Computed values

Q: What does GW (G0W0@PBE) give for SnGe$_3$S$_4$ (#6)?
A: The calculated bandgap energy is 1.25 eV.
Measurements on Ge0.75Sn0.25S (Pnma) find a band gap of 1.4 eV (nanostructure, diffuse reflectance).